According to r2SCAN meta-GGA, V₇Mo₂ in No. 12 ((100) in-plane biaxial strain of +1.5%) has a longest Mo–X distance (X = first-shell neighbor) of 2.644 Å and an ε⊥ (normal to the (100) plane) of -1.410 %.
At the GGA-PBEsol level, Hg₃Ga₂O₆ in No. 167 (with the lattice vectors of Sr₃Ga₂O₆) shows a calculated Eg of 1.21 eV.
According to PET-OMat-S (machine-learned potential), Ni₃AuSn₂ in No. 191 has a ΔEf of -0.14 eV/atom.
According to optB88-vdW, B2 IrAl in Pm-3m (remark: doubtful) has a mean carrier speed at the Fermi energy of 3.733 10⁵ m/s.
According to r2SCAN meta-GGA, Sc₅HfAu₄ in No. 123 has a density of states N(E) averaged over approximately EF ± 0.2 eV of 0.710 states/eV per atom, an isotropic shear modulus μ (Hill approximation) of 44.33 GPa, an aggregate Young's modulus Y (VRH) of 116.5 GPa, a c11 of 155.0 GPa, a c12 of 77.07 GPa and a c13 of 84.40 GPa.
At the r2SCAN meta-GGA level, PTlF6 in R-3 shows a V/N of 21.4 Å³/atom. When PTlF6 (Pa-3) is measured, the volume is 15.64 Å³/atom (diffraction).
At the rev-vdW-DF2 level, Au₂GeO₃ in No. 11 shows a mass density of 10.01 g/cc, a ⟨dNN⟩ of 1.931 Å, a lattice parameter a of 2.841 Å, a b-axis length of 9.896 Å, a c lattice constant of 6.073 Å and a lattice parameter β (conventional cell) of 90.32 degrees.
At the GGA-PBEsol level, Mn₃Co₅ in No. 25 ((001) in-plane biaxial strain of +3%) (remark: doubtful) shows a strain energy Es of 30.10 meV/atom.
According to PET-MAD-S 1.6 (machine-learned potential), K₅AgO₂Te in No. 123 has a compression modulus of 24 GPa.
According to GGA-PBEsol, Nb₃Ru₅Ir₄ in No. 47 (with the lattice vectors of Nb₃Ru₅Co₄) has a density of states N(E) averaged over approximately EF ± 0.4 eV of 0.711 states/eV per atom, an isotropic shear modulus μ (Hill approximation) of 228.3 GPa, an aggregate Young's modulus Y (VRH) of 591.4 GPa, a Voigt-Reuss-Hill Poisson ratio ν_VRH of 0.295, a longitudinal acoustic velocity (polycrystalline average) of 6.924 km/s and a polycrystalline transverse sound velocity of 3.733 km/s.
At the GGA-PBEsol level, VSn₃S₄Te₄ in No. 5 shows a magnetic moment of 0.05 μ_B/atom.
At the r2SCAN meta-GGA level, Ta₂WN₃ in No. 143 shows a density of states N(E) averaged over approximately EF ± 0.4 eV of 0.398 states/eV per atom.